{"formula": "MgCd2SeTe2", "sg": "P3m1", "xc": "LDA", "remark": "doubtful", "ε(0)": 10.4}
{"formula": "monoclinic BiLaO2S", "sg": "P2_1/m", "xc": "r2SCAN+D4", "ε(0)": 23.6}
{"formula": "orthorhombic Cs4Li2Na2SeTe3", "sg": "Fmm2", "xc": "PBEsol", "ε(0)": 10.5}
{"formula": "rock-salt CaO", "case": "+3.6% shear strain between [110] and [001]", "experiment": "unstrained CaO (Fm-3m): static permittivity = 11.1 (infrared dielectric response)", "xc": "r2SCAN+D4", "ε(0)": 13.9}
{"formula": "trigonal LuRb2S4Sc", "sg": "P-3m1", "xc": "PBEsol", "ε(0)": 13.3}
{"formula": "monoclinic F6In2Ti", "sg": "C2/m", "case": "+3% shear strain between [001] and [010]", "xc": "PBEsol", "ε(0)": 27.9}
{"formula": "NaYO2", "sg": "P63/mmc", "case": "-1% uniaxial strain along [11-20]", "xc": "r²SCAN", "ε(0)": 13.8}
{"formula": "tetragonal AgLiS4Sc2", "sg": "I-4", "xc": "r²SCAN", "ε(0)": 8.0}
{"formula": "monoclinic O6SrV2", "sg": "C2/m", "case": "+1.6% biaxial strain in the (010) plane", "xc": "r2SCAN+D3(BJ)", "ε(0)": 20.0}
{"formula": "cubic H6PdRb2", "sg": "Fm-3m", "xc": "r²SCAN", "ε(0)": 5.3}
{"formula": "tetragonal AlBO4Zn", "sg": "I-4", "case": "-0.8% biaxial strain in the (001) plane", "xc": "r2SCAN+D4", "ε(0)": 6.6}
{"formula": "monoclinic Br5Fr2IRb4", "sg": "C2/m", "xc": "r²SCAN", "ε(0)": 5.1}
{"formula": "rhombohedral In2Mg2O5", "sg": "R3m", "case": "+3% uniaxial strain along [0001], other dimensions held", "xc": "PBEsol", "ε(0)": 14.9}
{"formula": "TlHF2", "sg": "R-3m", "case": "+1% uniaxial strain along [0001], other dimensions held", "xc": "PBEsol", "remark": "doubtful: two programs disagree under PBEsol", "ε(0)": 15.9}
{"formula": "rhombohedral Al2BGaP4", "sg": "R3m", "case": "+1.2% biaxial strain in the (0001) plane", "xc": "r²SCAN", "remark": "doubtful", "ε(0)": 10.6}
{"formula": "monoclinic LuO8ScTa2", "sg": "P2", "xc": "PBEsol", "ε(0)": 21.8}